DFT results

Calculations on monoclinic BaPdSe2O6 (C2/c, No. 15) with r²SCAN yield a net magnetic moment of 0.0 μB per atom. With r²SCAN, we obtain for ScAuIn (F-43m) a net magnetic moment of 0.0 μB per atom. Calculations on cubic NiMn28 (I-43m, No. 217) with r²SCAN yield a net magnetic moment of 0.0 μB per atom. Calculations on rhombohedral Sb2TeSe2 (R-3m, No. 166) with r2SCAN+D4 yield a net magnetic moment of 0.0 μB per atom. Calculations on triclinic Ca11CdO12F12 (P1, No. 1) with r²SCAN yield a net magnetic moment of 0.0 μB per atom. With r²SCAN, we obtain for Cr5B3 (I4/mcm) a net magnetic moment of 0.0 μB per atom. Calculations on cubic GaPt7 (Fm-3m, No. 225) with r²SCAN yield a net magnetic moment of 0.0 μB per atom. With r²SCAN, we obtain for tetragonal Ca6MnO8H (I4mm, No. 107) (remark: the magnetic order is undecided) a net magnetic moment of 0.2 μB per atom. With r²SCAN, we obtain for tetragonal Ni2TmSi2 (I4/mmm, No. 139) (remark: 4f moments left out) a net magnetic moment of 0.0 μB per atom. With r2SCAN+rVV10, we obtain for monoclinic WBa2O3F4 (Cc, No. 9) a net magnetic moment of 0.0 μB per atom. With r²SCAN, we obtain for BaTb2MgO5 (Pnma) (remark: 4f moments left out) a net magnetic moment of 0.0 μB per atom. With r²SCAN, we obtain for GeSi2As3 (C2/m) a net magnetic moment of 0.0 μB per atom. With r²SCAN, we obtain for triclinic Rb2U3O14Te2 (P-1, No. 2) a net magnetic moment of 0.0 μB per atom. With r2SCAN+rVV10, we obtain for monoclinic MoIn31Te16S32 (Cm, No. 8) (remark: the magnetic order is undecided) a net magnetic moment of 0.0 μB per atom. Calculations on trigonal HfCs2F6 (P-3m1, No. 164) with r2SCAN+rVV10 yield a net magnetic moment of 0.0 μB per atom. With r2SCAN+rVV10, we obtain for orthorhombic IrScGe (Pnma, No. 62) a net magnetic moment of 0.0 μB per atom. With r²SCAN, we obtain for orthorhombic Sr2Si5N8 (Pmn21, No. 31) a net magnetic moment of 0.0 μB per atom. With r²SCAN, we obtain for SrAgAs (P63/mmc) a net magnetic moment of 0.0 μB per atom. With r2SCAN+rVV10, we obtain for ThFe2SiC (Cmcm) a net magnetic moment of 0.0 μB per atom. With r2SCAN0, we obtain for orthorhombic Sn2Ca3O7 (Cmc21, No. 36) a net magnetic moment of 0.0 μB per atom. With r2SCAN+rVV10, we obtain for orthorhombic Al9Pd2Ca3 (Immm, No. 71) a net magnetic moment of 0.0 μB per atom. Calculations on orthorhombic MnZnGeO4 (Pnma, No. 62) with r2SCANh yield a net magnetic moment of 0.0 μB per atom. Calculations on delafossite CuFeO2 (R-3m) with r2SCAN+U+rVV10 yield a net magnetic moment of 0.0 μB per atom. In the lab, it shows a saturation moment per atom of 1.25 μB (delafossite, rhombohedral, powder, in a saturating field, 8 K, pulsed-field magnetization). Calculations on trigonal Ag2YLiSb2 (P-3m1, No. 164) with r²SCAN yield a net magnetic moment of 0.0 μB per atom. Calculations on hexagonal IrFe3Zr2 (P63/mmc, No. 194) with r²SCAN yield a net magnetic moment of 0.0 μB per atom. Calculations on orthorhombic Cu9Ni2Y3 (Immm, No. 71) with r²SCAN yield a net magnetic moment of 0.0 μB per atom. With r²SCAN, we obtain for monoclinic ZnAs2 a net magnetic moment of 0.0 μB per atom. With r2SCAN+rVV10, we obtain for monoclinic Ga31WSb8As24 (Cm, No. 8) a net magnetic moment of 0.0 μB per atom. With r2SCAN+rVV10, we obtain for rhombohedral PbMg5Li3Sb3 (R3m, No. 160) a net magnetic moment of 0.0 μB per atom. Calculations on Zn5In2S8 (C2) with r²SCAN yield a net magnetic moment of 0.0 μB per atom. Calculations on orthorhombic Sn15MnO32 (Fmmm, No. 69) with B3LYP (remark: the magnetic order is undecided) yield a net magnetic moment of 0.1 μB per atom. With r2SCAN+rVV10, we obtain for orthorhombic CuBaBr3 (Pnma, No. 62) a net magnetic moment of 0.0 μB per atom.